Calculated properties

When In4AlP4Sb (space group Imm2) (+0.75% uniaxial strain along [010]) is calculated with PET-OMAD-S (machine-learned potential), the E(ε) − E(0) is 0.333 meV/atom and the uniaxial stress σ (positive in tension) is 0.535 GPa.
We ran r2SCAN+rVV10 on Mo2MnS2Se4 (space group P3m1) (remark: not the ground state; doubtful: two programs disagree under rVV10) and found that its density of states N(E) averaged over approximately E_F ± 0.2 eV is 0.193 states/eV per atom, its spin polarisation in the vicinity of the Fermi level is 87.24 % and its largest atomic spin magnetic moment is 3.331 μB.
When Rh2O3(II)-type gallium oxide (biaxially strained by +1% in the (100) plane) is calculated with r2SCAN meta-GGA, the lattice parameter a is 7.276 Å, the b-axis lattice constant is 5.046 Å, the cell parameter along the c axis is 5.161 Å, the ρ is 6.569 g cm⁻³, the mean nearest-neighbor separation is 1.946 Å and the shortest O–neighbor distance in the first coordination shell is 1.939 Å. In experiments on unstrained Ga2O3 (α (corundum), R-3c), the density is 6.4762 g/cm³ (297 K, X-ray density).
We ran MACE-MPA-0 (machine-learned potential) on MgScIrSn (space group F-43m) and found that its heat of formation is -0.53 eV per atom.
We ran optB88-vdW on In2SnSTe2 (space group P3m1) and found that its density of states N(E) averaged over approximately E_F ± 0.2 eV is 0.298 states/eV per atom.
When HfPtAgCu (space group I-4m2) is calculated with DFT (PBEsol), the lowest ω_opt(Γ) (< 0 if imaginary) is 102.4 cm-1, the phonon contribution to the basal-plane electrical resistivity at 300 K is 23.91 μΩ·cm, the phonon-limited resistivity along the c axis at 300 K is 62.03 μΩ·cm, the electron-phonon interaction constant lambda is 0.263 and the mean free path of electrons at 300 K is 8.834 nm.
We ran r2SCAN+D3(BJ) on SrCu3Ga (space group I4mm) and found that its density of states N(E) averaged over approximately E_F ± 0.2 eV is 0.414 states/eV per atom.
When SiSbH (space group P3m1) is calculated with r2SCAN+D3(BJ) (remark: doubtful: two programs disagree under rev-vdW-DF2), the cell parameter along the c axis is 5.046 Å.
When chalcopyrite magnesium silicon nitride (+3% strain applied along the [110] axis) is calculated with WC, the calculated lowest direct bandgap is 3.571 eV. In experiments on MgSiN2 (Pna21), the smallest direct gap is 6.35 eV (film, optical transmittance).
We ran SevenNet-l3i5 (machine-learned potential) on ordered In0.6Al0.4As0.2Sb0.8 (space group R3m) and found that its volume is 32.6 Å3/atom.
We ran DFT (PBEsol) on Ca2AlNO2 (space group Cmc21) (remark: doubtful) and found that its harmonic mean of the directional hole effective masses is 4.823 m₀.
When Zn2PBr (space group I-42d) (-1% strain applied along the [001] axis) is calculated with r2SCAN meta-GGA, the lowest ω_opt(Γ) (< 0 if imaginary) is 42.46 cm-1, the average high-frequency dielectric constant is 5.823, the static refractive index n(0) averaged over directions is 2.413 and the birefringence Δn (n_e − n_o) is 0.030.
When HfPd2Al (space group P6_3/mmc) is calculated with PET-OMAD-S (machine-learned potential), the B_0 is 152 GPa.
When NaMgIrH6 (space group F-43m) is calculated with DFT (PBEsol), the volume is 8.7 Å3/atom.
When La2AlCd (space group Cmmm) is calculated with r2SCAN meta-GGA, the density of states N(E) averaged over approximately E_F ± 0.4 eV is 0.723 states/eV per atom.
We ran DFT-LDA on ZnHfO3 (space group R3c) and found that its average high-frequency dielectric constant is 4.727, its static refractive index n(0) averaged over directions is 2.174 and its birefringence Δn (n_e − n_o) is -0.033.